Calculated properties

At the PBEsol level, Nb2Ta2CN [P3m1] shows a C33 of 458.5 GPa, a C44 of 109.5 GPa, a Poisson's ratio (Hill) of 0.291, a longitudinal sound velocity v_l (polycrystalline) of 6.049 km/s, a shear sound speed (polycrystalline) of 3.285 km/s and a θ_D from the mean sound velocity of 458.1 K. At the HSE06+D3(BJ) level, tin tetrachloride [C2/c] (under an applied pressure of 3 GPa) shows an atomic volume of 24.8 A^3/atom. At the PBEsol level, yttrium niobate [C2/m] shows an average ε_∞ of 4.322 and a zero-frequency electronic refractive index (directional average) of 2.079. According to DD-r2SCANH+SOC, TiAg2Rb2Se4 [C222] (lattice fixed to that of K2Ag2TiSe4) has a calculated smallest direct gap of 2.981 eV. According to r2SCAN+rVV10, TlMoOCl4 [C2] (biaxial ε_∥ = +0.75%, (100) plane) has a max. atomic spin moment m_s of 0.466 Bohr magnetons, a strain energy per atom of 0.362 meV atom⁻¹ and a ⟨σ_∥⟩ (tension positive) of 0.324 GPa. At the AM05 level, Li2ScGaSe4 [I-4] shows a m_e* of 0.73 m_0. At the r2SCAN+SOC level, Sn2PdAg [P4/mmm] shows an electronic DOS in a window of about ±0.2 eV centered on the Fermi energy of 0.381 states/eV per atom and a Fermi-surface average of v_F of 7.931 10⁵ m/s. According to LDA, VMoS2Se2 [P-6m2] has an electronic DOS in a window of about ±0.2 eV centered on the Fermi energy of 0.539 states/eV per atom, a spin polarization near the Fermi level of -27.46 % and a max. atomic spin moment m_s of 0.475 Bohr magnetons. According to PBEsol, Sc2CuO [R3m] (biaxial ε_∥ = -3%, (0001) plane) has a lowest zone-center optical phonon frequency (negative if imaginary) of 131.1 cm^-1. At the r2SCAN-L level, VW3CN [Imm2] shows an electronic DOS in a window of about ±0.2 eV centered on the Fermi energy of 0.400 states/eV per atom. According to BEEF-vdW, ordered MoTe0.25S0.25Se1.5 [Cm] has an atomic volume of 22.5 A^3/atom. According to HSEsol, In2Co3B2 [Cmmm] has an electronic DOS in a window of about ±0.2 eV centered on the Fermi energy of 0.102 states/eV per atom, a spin polarization near the Fermi level of 13.53 % and a max. atomic spin moment m_s of 1.361 Bohr magnetons. According to HSE12, Ge7S2Se2Te3 [R-3m] has a calculated band gap of 0.58 eV. According to r²SCAN, GeSiS4 [I-4] has an orientationally averaged effective hole mass (harmonic average) of 1.214 m_0. At the HSE12s level, ordered KNa0.5Li0.5S0.5Se0.5 [Pmm2] (biaxial ε_∥ = -1%, (100) plane) shows a calculated band gap of 3.52 eV. At the N12 level, Sr2SH2 [I4/mmm] shows a C33 of 91.57 GPa, a C44 of 11.14 GPa, a Poisson's ratio (Hill) of 0.300, a longitudinal sound velocity v_l (polycrystalline) of 4.428 km/s, a shear sound speed (polycrystalline) of 2.366 km/s and a θ_D from the mean sound velocity of 298.5 K. Experimentally, unstrained PbSe (Fm-3m) has a volume of 28.67 Å³/atom (298 K, diffraction). At the HSE06 level, rock-salt lead selenide (biaxial ε_∥ = -2.4%, (110) plane) shows an atomic volume of 28.5 A^3/atom. At the rVV10 level, Ca4BiTeSBr [I-4m2] shows an E_form of -1.67 eV atom⁻¹. According to PBEsol, Ga2Zn2Y [I4/mmm] has a lowest zone-center optical phonon frequency (negative if imaginary) of 76.08 cm^-1, a phonon-limited basal-plane resistivity at 300 K of 11.96 μΩ cm, a c-axis resistivity due to electron-phonon scattering at 300 K of 24.37 μΩ cm, a λ_e-ph of 0.337 and a mean free path l_e of conduction electrons at 300 K of 11.61 nm. According to HSE06, ZrTa2Ge6 [C222] has an electronic DOS in a window of about ±0.2 eV centered on the Fermi energy of 0.196 states/eV per atom. At the PBEsol level, ordered In0.25Al0.75As [R3m] (remark: without LO-TO splitting) shows an ω_max(Γ) of 372 cm^-1. According to WC, Sc4S2TeSeH4 [C2/m] has a calculated band gap of 0.94 eV. At the MACE-MPA-0 (machine-learned potential) level, NaLiSO4 [I-4] (on the lattice of NaLiSeO4) shows a lowest zone-center optical phonon frequency (negative if imaginary) of 109.2 cm^-1. At the evGW0@r2SCAN level, AlVO4 [Cmcm] shows a calculated band gap of 6.12 eV. According to r²SCAN, ordered Zn2Sn0.5Ge0.5O4 [F-43m] (remark: without LO-TO splitting) has an ω_max(Γ) of 746 cm^-1. According to HSE06, CuLuSrSe2S [Cmc2_1] has an E_form of -1.78 eV atom⁻¹. According to PET-OMAD-S (machine-learned potential), PtPd2 [P-3m1] has an atomic volume of 14.7 A^3/atom. According to SevenNet-0 (machine-learned potential), TaV2ZrN4 [P2/m] has a Voigt–Reuss–Hill shear modulus of 36.04 GPa, a VRH Young's modulus of 103.3 GPa, a Poisson's ratio (Hill) of 0.433, a longitudinal sound velocity v_l (polycrystalline) of 5.899 km/s, a shear sound speed (polycrystalline) of 2.021 km/s and a θ_D from the mean sound velocity of 316.3 K. According to PET-OMAD-S (machine-learned potential), AlZnMg4 [I422] has a C44 of 21.23 GPa, a Poisson's ratio (Hill) of 0.327, a longitudinal sound velocity v_l (polycrystalline) of 5.164 km/s, a shear sound speed (polycrystalline) of 2.617 km/s and a θ_D from the mean sound velocity of 320.6 K. According to PBEsol, Be2PN3 [Cmc2_1] (under an applied pressure of 10 GPa) has a calculated smallest direct gap of 4.845 eV. At the PET-OMAD-S (machine-learned potential) level, Mg2BaO3 [Immm] (under an applied pressure of 8 GPa) shows an atomic volume of 12.4 A^3/atom. According to r²SCAN, ordered ZnS0.25Te0.75 [I-42m] has an average ε_∞ of 7.354 and a zero-frequency electronic refractive index (directional average) of 2.712.